Compound; Symmetry; System; Functional; Result; experiment
PbMoO4; I41/amd; on the lattice of BaMoO4; HSE; theoretical lowest direct bandgap 4.724 eV; -
BiZnBaNa; F-43m; on the lattice of NaBaHgBi; HSE; theoretical lowest direct bandgap 0.947 eV; -
InZnSbTe; R3m; on the lattice of ZnInAsTe; optPBE-vdW; theoretical lowest direct bandgap 0.292 eV; -
scheelite-type VYO4; I4_1/a; -; RS-DDH; theoretical lowest direct bandgap 4.834 eV; VYO4 (I41/amd): band gap = 3.8 eV
Sr2SH2; P-3m1; -; TPSS; theoretical lowest direct bandgap 3.300 eV; -
AgAlSiS4; I-4; -; DD-RSH-CAM; theoretical lowest direct bandgap 4.961 eV; -
C18F12; C2/c; -; rVV10; theoretical lowest direct bandgap 2.376 eV; -
AuLa2LiO2Se2; P-4m2; -; GGA-PBEsol; theoretical lowest direct bandgap 1.224 eV; -
C10Cl8; P2_1/c; -; HSE03+SOC; theoretical lowest direct bandgap 2.850 eV; -
Al3BAs4; Cm; on the lattice of Ga3BAs4; r2SCANh; theoretical lowest direct bandgap 1.717 eV; -
RuK2O2F4; C2/m; -; PBEsol+U; theoretical lowest direct bandgap 1.067 eV; -
calomel (HgCl); -; -; HSEsol; "theoretical lowest direct bandgap 4.062 eV; directional harmonic mean hole mass ⟨1/mh*⟩⁻¹ 1.320 m0"; -
Rb6O2ClBr; Cmmm; -; GGA-PBEsol; theoretical lowest direct bandgap 0.614 eV; -
B2Al3N4P; I-4m2; -; HSE; theoretical lowest direct bandgap 2.167 eV; -
B8 BeSe; -; at 8 GPa; evGW0@r2SCAN; theoretical lowest direct bandgap 3.637 eV; BeSe (zincblende, F-43m) at ambient pressure: smallest direct gap = 5.5 eV (direct gap at zone centre)
C12H6Se6; C2/c; at 2 GPa; RS-DDH; theoretical lowest direct bandgap 1.936 eV; -
ZnCdSSe; R3m; -; HSE; theoretical lowest direct bandgap 1.812 eV; Cd0.5Zn0.5S0.5Se0.5 (wurtzite, P63mc): band gap = 2.43 eV (film, 300 K, optical transmission)
RbIBr6; R-3m; -; HLE16; theoretical lowest direct bandgap 0.989 eV; -
Mg3SnSeTe3; R3m; -; HSE; theoretical lowest direct bandgap 1.541 eV; -
Sn2CaS3; P-3m1; at 4.5 GPa; HSE; "theoretical lowest direct bandgap 0.681 eV; optical transition energy (median) 4.181 eV"; -
ScSiO; R-3m; -; PBE0-1/3; "theoretical lowest direct bandgap 2.503 eV; optical transition energy (median) 5.450 eV"; -
AlLuH6; R-3m; -; r²SCAN; theoretical lowest direct bandgap 3.245 eV; -
GaIn7Se4S4; P3m1; -; HSE06+D3(BJ); theoretical lowest direct bandgap 1.386 eV; -
C10H10Cl2CdN6O2; P-1; -; HSE06+D3(BJ); theoretical lowest direct bandgap 3.867 eV; -
ordered Sn0.1Ge0.1Si0.8; Imm2; +1% uniaxial strain along [001]; GGA-PBEsol; theoretical lowest direct bandgap 0.183 eV; -
C18H12N2O2; P-1; -; PBEsol+D3(BJ); theoretical lowest direct bandgap 1.143 eV; C18H12N2O2 (P-1): optical gap = 2.1 eV (film, UV-Vis absorption onset)
CS2; P42/mnm; -; HSE12; theoretical lowest direct bandgap 4.381 eV; -
chalcopyrite CuBSe2; -; at 6 GPa; DD-RSH-CAM; theoretical lowest direct bandgap 2.440 eV; -
ZnCdCs4Si2; C2/m; -; HSE; theoretical lowest direct bandgap 0.846 eV; -
V2NbTaPbO11; R3m; +2% biaxial strain in the (0001) plane; HSE; theoretical lowest direct bandgap 3.839 eV; -
CdZnSnO4; P2/m; -; DFT-LDA; theoretical lowest direct bandgap 0.730 eV; -
TiAlNaSe4; I-4; -; GGA-PBEsol; theoretical lowest direct bandgap 1.509 eV; -